Simulation summary

| Crystal | Space group | System | experiment | Method | Remark | Result |
|---|---|---|---|---|---|---|
| LaPdSb2 | P4/nmm | - | - | r2SCAN meta-GGA | - | volume 26 Å³/atom |
| tetragonal LaRh<sub>2</sub>B<sub>2</sub>C | I4/mmm | (112) surface plane | - | r2SCAN meta-GGA | - | work function 3.9 eV |
| Li2TiMoO6 | R3, rhombohedral | - | - | r2SCAN+rVV10 | - | formation energy -2.6 eV/atom |
| sample of GaSb with 10^17.3 Zn and 10^19.2 B dopant atoms per cubic centimeter that was grown at 700 °C (anion share 0.5, hydrogen pressure 10^−1 bar) before annealing at 700 °C | - | - | - | VASP (PBEsol with hybrid band edges) | in holes, at the solubility limit | log10 of the doping limit per cm³ 20.33 |
| Sn impurity in Cu at 200 °C and +0.8 GPa | - | - | - | PBEsol energies in the five-frequency model | positive pressure is hydrostatic tension | activation energy of the solute's diffusion 1.74 eV |
| K3Br2Cl | P-3m1 | - | - | r2SCAN meta-GGA | - | net magnetic moment 0.0 μB/atom |
| brannerite-type MgV2O6 | C2/m | - | - | r2SCAN meta-GGA | - | electronic permittivity by r2SCAN 4.69 |
| Zn-doped GaAs (10^18.05 cm⁻³) grown at 600 °C with an anion share of 0.7 | - | - | - | VASP (PBEsol with hybrid band edges) | - | log10 of the holes per cm³ 17.99; log10 of the solubility per cm³ 19.73; supersaturation -0.598 eV |
| rhombohedral SmLu<sub>2</sub>Pd<sub>2</sub> | R3 | - | - | r2SCAN meta-GGA | - | density 10.00 g/cm³; energy above competing phases 18 meV/atom; states at Fermi level 0.83 per eV per atom |
| GaAs containing 1×10¹³ Si atoms/cm³ and strained by +0.3% | - | - | - | effective-mass theory with HSE06 parameters and dopant level | the next with an even envelope | splitting to the next level 12.9 meV |
| orthorhombic Ba(OH)Br | Pnma | - | - | r2SCAN meta-GGA | - | volume 22 Å³/atom |
| Mg2GeO4 | Fd-3m | - | - | r2SCAN meta-GGA | - | net magnetic moment 0.0 μB/atom |
| PbInF7 | P21 | - | - | HSE06 hybrid DFT | - | calculated least direct gap 3.39 eV |
| tetragonal TlF | P4/nmm | (111) surface plane | - | r2SCAN+rVV10 | - | surface energy 0.3 J/m2 |
| K2NiF4-type Cs2CdCl4 | I4/mmm | - | Cs2CdCl4 (Ruddlesden-Popper n=1, I4/mmm): optical gap 4.91 eV (nanostructure, 11 nm, diffuse reflectance UV-vis) | HSE06 hybrid DFT | - | calculated band gap 4.5 eV |
| rhombohedral Mg<sub>2</sub>ScSbO<sub>6</sub> | R3 | - | - | DFT-LDA | - | density 4.85 g/cm³ |
| tetragonal K<sub>2</sub>ZnGeO<sub>4</sub> | I-4 | - | - | r2SCAN meta-GGA | - | net magnetic moment 0.0 μB/atom |
| hexagonal ordered In<sub>0.25</sub>Ga<sub>0.75</sub>N | P6<sub>3</sub>mc | gap: G0W0, wavelength: 589, thickness: 500 | - | r2SCAN with spin-orbit coupling, by independent particles and with the shift to G0W0's gap, where absorption reaches 1 per μm | - | photon energy at which absorption reaches 1 per μm with spin-orbit coupling 2.49 eV |
| CsPtGe3 | I4mm | - | - | r2SCAN+rVV10 | - | formation energy -0.2 eV/atom |
| Os3IrB4 | Pmm2 | - | - | r2SCAN meta-GGA | - | formation energy -0.2 eV/atom |
| orthorhombic BaGa<sub>2</sub>SiTe<sub>6</sub> | I222 | - | - | HSE06 hybrid DFT | - | calculated least direct gap 0.82 eV |
| hexagonal Zr<sub>3</sub>Tc<sub>2</sub>Ga<sub>3</sub>B | P6<sub>3</sub>/mcm | - | - | r2SCAN meta-GGA | - | net magnetic moment 0.0 μB/atom |
| orthorhombic BaLuSnS | Cmcm | compare: mixture | - | BEEF-vdW against the same mixture | - | energy in BEEF-vdW above the mixture of its competing phases 82 meV per atom |
| wurtzite MgTe | P6<sub>3</sub>mc | - | formation enthalpy -209.2 kJ/mol (wurtzite, 298 K) | r2SCAN+rVV10 | - | formation energy -1.0 eV/atom |